First-principles data

Formula & Symmetry & Case & Functional & Remark & Result & experimental value \\
\hline
copper vanadium selenide & P$\bar{4}$3m, #215 & temperature: 300 & r2SCAN & - & lattice thermal conductivity in its best direction at 300 K by the Boltzmann equation in r2SCAN 7.34 W/(m K); mean lattice thermal conductivity with one isotope of each element at 300 K by the Boltzmann equation in r2SCAN 7.51 W/(m K); share of the heat-carrying phonons' scattering that is by four-phonon collisions at 300 K by the Boltzmann equation in r2SCAN 12.5 %; free path beyond which half of the heat is carried at 300 K by the Boltzmann equation in r2SCAN 114.0 nm; lattice thermal conductivity along a at 300 K by the Boltzmann equation in r2SCAN 7.34 W/(m K); lattice thermal conductivity along b at 300 K by the Boltzmann equation in r2SCAN 7.34 W/(m K) & thermal conductivity 7.07 W/(m K) (polycrystal, 99% dense, 323 K, less the electrons' part, laser flash with Dulong-Petit heat capacity) \\
Ag1 Cd1 Hg1 O12 Sr2 V3 & Ibca, #73 & temperature: 300 & r2SCAN & - & lattice thermal conductivity in its best direction at 300 K by the Boltzmann equation in r2SCAN 1.02 W/(m K); mean lattice thermal conductivity with one isotope of each element at 300 K by the Boltzmann equation in r2SCAN 0.98 W/(m K); share of the heat-carrying phonons' scattering that is by four-phonon collisions at 300 K by the Boltzmann equation in r2SCAN 17.2 %; free path beyond which half of the heat is carried at 300 K by the Boltzmann equation in r2SCAN 1.6 nm; lattice thermal conductivity along a at 300 K by the Boltzmann equation in r2SCAN 1.01 W/(m K); lattice thermal conductivity along b at 300 K by the Boltzmann equation in r2SCAN 1.02 W/(m K) & - \\
Ge2 Mn1 O6 & P4$_2$/mnm, #136 & temperature: 300, grain: 20 & r2SCAN & without scattering by spins & lattice thermal conductivity in its best direction at 300 K by the Boltzmann equation in r2SCAN 44.08 W/(m K); mean lattice thermal conductivity with one isotope of each element at 300 K by the Boltzmann equation in r2SCAN 37.26 W/(m K); lattice thermal conductivity along a at 300 K by the Boltzmann equation in r2SCAN 31.45 W/(m K); lattice thermal conductivity along b at 300 K by the Boltzmann equation in r2SCAN 31.45 W/(m K); lattice thermal conductivity along c at 300 K by the Boltzmann equation in r2SCAN 44.08 W/(m K) & - \\
Ge1 Hf1 Ir2 Li2 Si1 Ti1 & R3m, #160 & temperature: 300 & r2SCAN & - & lattice thermal conductivity in its best direction at 300 K by the Boltzmann equation in r2SCAN 10.71 W/(m K); mean lattice thermal conductivity with one isotope of each element at 300 K by the Boltzmann equation in r2SCAN 10.25 W/(m K); share of the heat-carrying phonons' scattering that is by four-phonon collisions at 300 K by the Boltzmann equation in r2SCAN 4.3 %; free path beyond which half of the heat is carried at 300 K by the Boltzmann equation in r2SCAN 59.5 nm; lattice thermal conductivity along a at 300 K by the Boltzmann equation in r2SCAN 10.71 W/(m K); lattice thermal conductivity along b at 300 K by the Boltzmann equation in r2SCAN 10.71 W/(m K) & - \\
La1 O6 Rh3 & Cmcm, #63 & - & r2SCAN & - & lattice thermal conductivity in its best direction at 300 K by the Boltzmann equation in r2SCAN 35.13 W/(m K) & - \\
Cs1 Dy1 S2 & R$\bar{3}$m, #166 & - & r2SCAN+rVV10 & - & lattice thermal conductivity in its best direction at 300 K by the Boltzmann equation in r2SCAN 4.59 W/(m K) & - \\
Ga2 N4 Sn1 Zn1 & Pc, #7 & temperature: 300 & r2SCAN & - & lattice thermal conductivity in its best direction at 300 K by the Boltzmann equation in r2SCAN 66.73 W/(m K); mean lattice thermal conductivity with one isotope of each element at 300 K by the Boltzmann equation in r2SCAN 68.59 W/(m K); share of the heat-carrying phonons' scattering that is by four-phonon collisions at 300 K by the Boltzmann equation in r2SCAN 3.7 %; free path beyond which half of the heat is carried at 300 K by the Boltzmann equation in r2SCAN 488.7 nm; lattice thermal conductivity along a at 300 K by the Boltzmann equation in r2SCAN 60.56 W/(m K); lattice thermal conductivity along b at 300 K by the Boltzmann equation in r2SCAN 60.68 W/(m K) & - \\
Ge1 Se4 Zn2 & I$\bar{4}$2m, #121 & temperature: 300 & r2SCAN & - & lattice thermal conductivity in its best direction at 300 K by the Boltzmann equation in r2SCAN 9.58 W/(m K); mean lattice thermal conductivity with one isotope of each element at 300 K by the Boltzmann equation in r2SCAN 7.15 W/(m K); share of the heat-carrying phonons' scattering that is by four-phonon collisions at 300 K by the Boltzmann equation in r2SCAN 9.0 %; free path beyond which half of the heat is carried at 300 K by the Boltzmann equation in r2SCAN 91.3 nm; lattice thermal conductivity along a at 300 K by the Boltzmann equation in r2SCAN 5.64 W/(m K); lattice thermal conductivity along b at 300 K by the Boltzmann equation in r2SCAN 5.64 W/(m K) & - \\
Al2 As4 Ca3 & C2/c, #15 & - & r2SCAN & - & lattice thermal conductivity in its best direction at 300 K by the Boltzmann equation in r2SCAN 2.35 W/(m K) & - \\
Bi1 Dy3 O3 & P$\bar{1}$, #2 & temperature: 300 & r2SCAN & - & lattice thermal conductivity in its best direction at 300 K by the Boltzmann equation in r2SCAN 4.65 W/(m K); mean lattice thermal conductivity with one isotope of each element at 300 K by the Boltzmann equation in r2SCAN 3.75 W/(m K); share of the heat-carrying phonons' scattering that is by four-phonon collisions at 300 K by the Boltzmann equation in r2SCAN 3.7 %; free path beyond which half of the heat is carried at 300 K by the Boltzmann equation in r2SCAN 53.5 nm; lattice thermal conductivity along a at 300 K by the Boltzmann equation in r2SCAN 4.62 W/(m K); lattice thermal conductivity along b at 300 K by the Boltzmann equation in r2SCAN 4.39 W/(m K) & - \\
F1 Li1 Mg1 O4 Ta2 & P$\bar{6}$c2, #188 & temperature: 300 & r2SCAN & - & lattice thermal conductivity in its best direction at 300 K by the Boltzmann equation in r2SCAN 18.51 W/(m K); mean lattice thermal conductivity with one isotope of each element at 300 K by the Boltzmann equation in r2SCAN 13.76 W/(m K); share of the heat-carrying phonons' scattering that is by four-phonon collisions at 300 K by the Boltzmann equation in r2SCAN 7.7 %; free path beyond which half of the heat is carried at 300 K by the Boltzmann equation in r2SCAN 47.0 nm; lattice thermal conductivity along a at 300 K by the Boltzmann equation in r2SCAN 18.51 W/(m K); lattice thermal conductivity along b at 300 K by the Boltzmann equation in r2SCAN 18.51 W/(m K) & - \\
Be4 S1 Te4 Zn1 & R3m, #160 & temperature: 300 & r2SCAN & - & lattice thermal conductivity in its best direction at 300 K by the Boltzmann equation in r2SCAN 33.16 W/(m K); mean lattice thermal conductivity with one isotope of each element at 300 K by the Boltzmann equation in r2SCAN 33.38 W/(m K); share of the heat-carrying phonons' scattering that is by four-phonon collisions at 300 K by the Boltzmann equation in r2SCAN 8.0 %; free path beyond which half of the heat is carried at 300 K by the Boltzmann equation in r2SCAN 148.5 nm; lattice thermal conductivity along a at 300 K by the Boltzmann equation in r2SCAN 33.16 W/(m K); lattice thermal conductivity along b at 300 K by the Boltzmann equation in r2SCAN 33.16 W/(m K) & - \\
Al2 O4 Rb1 Tl1 & Pmn2$_1$, #31 & - & r2SCAN & - & lattice thermal conductivity in its best direction at 300 K by the Boltzmann equation in r2SCAN 2.68 W/(m K) & - \\
silver diphosphide & P2$_1$/c, #14 & temperature: 300 & r2SCAN+rVV10 & - & lattice thermal conductivity in its best direction at 300 K by the Boltzmann equation in r2SCAN 1.76 W/(m K); mean lattice thermal conductivity with one isotope of each element at 300 K by the Boltzmann equation in r2SCAN 1.35 W/(m K); share of the heat-carrying phonons' scattering that is by four-phonon collisions at 300 K by the Boltzmann equation in r2SCAN 24.0 %; free path beyond which half of the heat is carried at 300 K by the Boltzmann equation in r2SCAN 21.2 nm; lattice thermal conductivity along a at 300 K by the Boltzmann equation in r2SCAN 1.35 W/(m K); lattice thermal conductivity along b at 300 K by the Boltzmann equation in r2SCAN 1.22 W/(m K) & thermal conductivity 1.2 W/(m K) (polycrystal, 295 K, less the electrons' part, lattice part of the measured thermal conductivity) \\
Co2 Sn1 Te1 Zr2 & R3m, #160 & - & r2SCAN+rVV10 & - & lattice thermal conductivity in its best direction at 300 K by the Boltzmann equation in r2SCAN 17.32 W/(m K) & - \\
Cd1 Cu1 Rb4 Sb1 Sn1 & Pmma, #51 & temperature: 300 & r2SCAN & - & lattice thermal conductivity in its best direction at 300 K by the Boltzmann equation in r2SCAN 0.42 W/(m K); mean lattice thermal conductivity with one isotope of each element at 300 K by the Boltzmann equation in r2SCAN 0.38 W/(m K); share of the heat-carrying phonons' scattering that is by four-phonon collisions at 300 K by the Boltzmann equation in r2SCAN 17.4 %; free path beyond which half of the heat is carried at 300 K by the Boltzmann equation in r2SCAN 5.8 nm; lattice thermal conductivity along a at 300 K by the Boltzmann equation in r2SCAN 0.42 W/(m K); lattice thermal conductivity along b at 300 K by the Boltzmann equation in r2SCAN 0.40 W/(m K) & - \\
N6 P3 Y1 & Fdd2, #43 & temperature: 300 & r2SCAN & - & lattice thermal conductivity in its best direction at 300 K by the Boltzmann equation in r2SCAN 11.32 W/(m K); mean lattice thermal conductivity with one isotope of each element at 300 K by the Boltzmann equation in r2SCAN 10.04 W/(m K); share of the heat-carrying phonons' scattering that is by four-phonon collisions at 300 K by the Boltzmann equation in r2SCAN 4.0 %; free path beyond which half of the heat is carried at 300 K by the Boltzmann equation in r2SCAN 78.3 nm; lattice thermal conductivity along a at 300 K by the Boltzmann equation in r2SCAN 10.05 W/(m K); lattice thermal conductivity along b at 300 K by the Boltzmann equation in r2SCAN 11.32 W/(m K) & - \\
chalcopyrite BeSnAs$_2$ & I$\bar{4}$2d, #122 & temperature: 300 & r2SCAN & - & lattice thermal conductivity in its best direction at 300 K by the Boltzmann equation in r2SCAN 26.68 W/(m K); mean lattice thermal conductivity with one isotope of each element at 300 K by the Boltzmann equation in r2SCAN 27.61 W/(m K); share of the heat-carrying phonons' scattering that is by four-phonon collisions at 300 K by the Boltzmann equation in r2SCAN 7.5 %; free path beyond which half of the heat is carried at 300 K by the Boltzmann equation in r2SCAN 236.6 nm; lattice thermal conductivity along a at 300 K by the Boltzmann equation in r2SCAN 26.68 W/(m K); lattice thermal conductivity along b at 300 K by the Boltzmann equation in r2SCAN 26.68 W/(m K) & - \\
YVO4 & I41/amd & temperature: 300 & r2SCAN & - & lattice thermal conductivity in its best direction at 300 K by the Boltzmann equation in r2SCAN 11.55 W/(m K); mean lattice thermal conductivity with one isotope of each element at 300 K by the Boltzmann equation in r2SCAN 9.29 W/(m K); share of the heat-carrying phonons' scattering that is by four-phonon collisions at 300 K by the Boltzmann equation in r2SCAN 7.9 %; free path beyond which half of the heat is carried at 300 K by the Boltzmann equation in r2SCAN 23.1 nm; lattice thermal conductivity along a at 300 K by the Boltzmann equation in r2SCAN 8.14 W/(m K); lattice thermal conductivity along b at 300 K by the Boltzmann equation in r2SCAN 8.14 W/(m K) & thermal conductivity 8.9 W/(m K) (in the basal plane, 295 K, quasi-one-dimensional flash method) \\
CaLa2CeN4 & C2/m & temperature: 300 & r2SCAN & - & lattice thermal conductivity in its best direction at 300 K by the Boltzmann equation in r2SCAN 2.93 W/(m K); mean lattice thermal conductivity with one isotope of each element at 300 K by the Boltzmann equation in r2SCAN 2.36 W/(m K); share of the heat-carrying phonons' scattering that is by four-phonon collisions at 300 K by the Boltzmann equation in r2SCAN 13.2 %; free path beyond which half of the heat is carried at 300 K by the Boltzmann equation in r2SCAN 7.0 nm; lattice thermal conductivity along a at 300 K by the Boltzmann equation in r2SCAN 2.15 W/(m K); lattice thermal conductivity along b at 300 K by the Boltzmann equation in r2SCAN 2.93 W/(m K) & - \\
Al1 As1 Cd1 Ge3 S1 Si3 & R3m, #160 & temperature: 300 & r2SCAN & - & lattice thermal conductivity in its best direction at 300 K by the Boltzmann equation in r2SCAN 23.57 W/(m K); mean lattice thermal conductivity with one isotope of each element at 300 K by the Boltzmann equation in r2SCAN 20.30 W/(m K); share of the heat-carrying phonons' scattering that is by four-phonon collisions at 300 K by the Boltzmann equation in r2SCAN 13.4 %; free path beyond which half of the heat is carried at 300 K by the Boltzmann equation in r2SCAN 70.2 nm; lattice thermal conductivity along a at 300 K by the Boltzmann equation in r2SCAN 23.57 W/(m K); lattice thermal conductivity along b at 300 K by the Boltzmann equation in r2SCAN 23.57 W/(m K) & - \\
Pb1 Pd1 Ti1 & F$\bar{4}$3m, #216 & temperature: 300 & r2SCAN & - & lattice thermal conductivity in its best direction at 300 K by the Boltzmann equation in r2SCAN 9.07 W/(m K); mean lattice thermal conductivity with one isotope of each element at 300 K by the Boltzmann equation in r2SCAN 9.24 W/(m K); share of the heat-carrying phonons' scattering that is by four-phonon collisions at 300 K by the Boltzmann equation in r2SCAN 10.1 %; free path beyond which half of the heat is carried at 300 K by the Boltzmann equation in r2SCAN 131.5 nm; lattice thermal conductivity along a at 300 K by the Boltzmann equation in r2SCAN 9.07 W/(m K); lattice thermal conductivity along b at 300 K by the Boltzmann equation in r2SCAN 9.07 W/(m K) & - \\
Os1 Te4 W2 & P$\bar{1}$, #2 & temperature: 300 & r2SCAN+rVV10 & - & lattice thermal conductivity in its best direction at 300 K by the Boltzmann equation in r2SCAN 6.78 W/(m K); mean lattice thermal conductivity with one isotope of each element at 300 K by the Boltzmann equation in r2SCAN 6.42 W/(m K); share of the heat-carrying phonons' scattering that is by four-phonon collisions at 300 K by the Boltzmann equation in r2SCAN 1.8 %; free path beyond which half of the heat is carried at 300 K by the Boltzmann equation in r2SCAN 129.6 nm; lattice thermal conductivity along a at 300 K by the Boltzmann equation in r2SCAN 6.42 W/(m K); lattice thermal conductivity along b at 300 K by the Boltzmann equation in r2SCAN 6.32 W/(m K) & - \\
Ba1 Be1 Nd2 O5 & I4/mcm, #140 & temperature: 300 & r2SCAN & - & lattice thermal conductivity in its best direction at 300 K by the Boltzmann equation in r2SCAN 6.00 W/(m K); mean lattice thermal conductivity with one isotope of each element at 300 K by the Boltzmann equation in r2SCAN 5.50 W/(m K); share of the heat-carrying phonons' scattering that is by four-phonon collisions at 300 K by the Boltzmann equation in r2SCAN 6.3 %; free path beyond which half of the heat is carried at 300 K by the Boltzmann equation in r2SCAN 34.4 nm; lattice thermal conductivity along a at 300 K by the Boltzmann equation in r2SCAN 5.18 W/(m K); lattice thermal conductivity along b at 300 K by the Boltzmann equation in r2SCAN 5.18 W/(m K) & - \\
CsDyCdTe3 & Cmcm & temperature: 300 & r2SCAN+rVV10 & - & lattice thermal conductivity in its best direction at 300 K by the Boltzmann equation in r2SCAN 1.59 W/(m K); mean lattice thermal conductivity with one isotope of each element at 300 K by the Boltzmann equation in r2SCAN 1.07 W/(m K); share of the heat-carrying phonons' scattering that is by four-phonon collisions at 300 K by the Boltzmann equation in r2SCAN 13.0 %; free path beyond which half of the heat is carried at 300 K by the Boltzmann equation in r2SCAN 15.5 nm; lattice thermal conductivity along a at 300 K by the Boltzmann equation in r2SCAN 1.59 W/(m K); lattice thermal conductivity along b at 300 K by the Boltzmann equation in r2SCAN 0.46 W/(m K) & - \\
Be2 Po1 Te1 & I$\bar{4}$2d, #122 & temperature: 300 & r2SCAN+rVV10 & - & lattice thermal conductivity in its best direction at 300 K by the Boltzmann equation in r2SCAN 29.78 W/(m K); mean lattice thermal conductivity with one isotope of each element at 300 K by the Boltzmann equation in r2SCAN 34.60 W/(m K); share of the heat-carrying phonons' scattering that is by four-phonon collisions at 300 K by the Boltzmann equation in r2SCAN 7.5 %; free path beyond which half of the heat is carried at 300 K by the Boltzmann equation in r2SCAN 162.4 nm; lattice thermal conductivity along a at 300 K by the Boltzmann equation in r2SCAN 29.78 W/(m K); lattice thermal conductivity along b at 300 K by the Boltzmann equation in r2SCAN 29.78 W/(m K) & - \\
chalcopyrite MgSiP2 & I-42d & temperature: 300 & r2SCAN & - & lattice thermal conductivity in its best direction at 300 K by the Boltzmann equation in r2SCAN 26.62 W/(m K); mean lattice thermal conductivity with one isotope of each element at 300 K by the Boltzmann equation in r2SCAN 27.05 W/(m K); share of the heat-carrying phonons' scattering that is by four-phonon collisions at 300 K by the Boltzmann equation in r2SCAN 6.4 %; free path beyond which half of the heat is carried at 300 K by the Boltzmann equation in r2SCAN 202.8 nm; lattice thermal conductivity along a at 300 K by the Boltzmann equation in r2SCAN 26.62 W/(m K); lattice thermal conductivity along b at 300 K by the Boltzmann equation in r2SCAN 26.62 W/(m K) & - \\
Be7 Cd2 Te10 Zn1 & P$\bar{4}$m2, #115 & temperature: 300 & r2SCAN+rVV10 & - & lattice thermal conductivity in its best direction at 300 K by the Boltzmann equation in r2SCAN 10.64 W/(m K); mean lattice thermal conductivity with one isotope of each element at 300 K by the Boltzmann equation in r2SCAN 9.12 W/(m K); share of the heat-carrying phonons' scattering that is by four-phonon collisions at 300 K by the Boltzmann equation in r2SCAN 12.0 %; free path beyond which half of the heat is carried at 300 K by the Boltzmann equation in r2SCAN 45.0 nm; lattice thermal conductivity along a at 300 K by the Boltzmann equation in r2SCAN 10.64 W/(m K); lattice thermal conductivity along b at 300 K by the Boltzmann equation in r2SCAN 10.64 W/(m K) & - \\
Al5 O12 Sc3 & R3, #146 & temperature: 300 & r2SCAN & - & lattice thermal conductivity in its best direction at 300 K by the Boltzmann equation in r2SCAN 12.08 W/(m K); mean lattice thermal conductivity with one isotope of each element at 300 K by the Boltzmann equation in r2SCAN 11.64 W/(m K); share of the heat-carrying phonons' scattering that is by four-phonon collisions at 300 K by the Boltzmann equation in r2SCAN 2.2 %; free path beyond which half of the heat is carried at 300 K by the Boltzmann equation in r2SCAN 67.8 nm; lattice thermal conductivity along a at 300 K by the Boltzmann equation in r2SCAN 11.42 W/(m K); lattice thermal conductivity along b at 300 K by the Boltzmann equation in r2SCAN 11.42 W/(m K) & - \\
As1 Cd8 I4 P2 Sb1 & P1, #1 & temperature: 300 & r2SCAN+rVV10 & - & lattice thermal conductivity in its best direction at 300 K by the Boltzmann equation in r2SCAN 0.44 W/(m K); mean lattice thermal conductivity with one isotope of each element at 300 K by the Boltzmann equation in r2SCAN 0.40 W/(m K); share of the heat-carrying phonons' scattering that is by four-phonon collisions at 300 K by the Boltzmann equation in r2SCAN 32.0 %; free path beyond which half of the heat is carried at 300 K by the Boltzmann equation in r2SCAN 12.3 nm; lattice thermal conductivity along a at 300 K by the Boltzmann equation in r2SCAN 0.43 W/(m K); lattice thermal conductivity along b at 300 K by the Boltzmann equation in r2SCAN 0.34 W/(m K) & - \\
calcite-type gallium borate & - & temperature: 300 & r2SCAN & - & lattice thermal conductivity in its best direction at 300 K by the Boltzmann equation in r2SCAN 17.50 W/(m K); mean lattice thermal conductivity with one isotope of each element at 300 K by the Boltzmann equation in r2SCAN 17.45 W/(m K); share of the heat-carrying phonons' scattering that is by four-phonon collisions at 300 K by the Boltzmann equation in r2SCAN 2.9 %; free path beyond which half of the heat is carried at 300 K by the Boltzmann equation in r2SCAN 38.9 nm; lattice thermal conductivity along a at 300 K by the Boltzmann equation in r2SCAN 16.93 W/(m K); lattice thermal conductivity along b at 300 K by the Boltzmann equation in r2SCAN 16.93 W/(m K) & - \\
Cs1 I5 Sr2 & P2$_1$/c, #14 & - & r2SCAN & - & lattice thermal conductivity in its best direction at 300 K by the Boltzmann equation in r2SCAN 0.33 W/(m K) & - \\